{"formula": "Heusler Co2TiSn", "sg": "Fm-3m", "xc": "MACE-MPA-0 (a learned potential that was trained on PBE), at its own relaxed structure and not DFT's", "E_form [eV/atom]": -0.36, "lab value": "formation enthalpy = -154 kJ/mol, or -0.398 eV/atom (powder, 298 K, high-temperature direct synthesis calorimetry)"}
{"formula": "CsCl-type LaAg", "sg": "Pm-3m", "xc": "AM05", "E_form [eV/atom]": -0.22}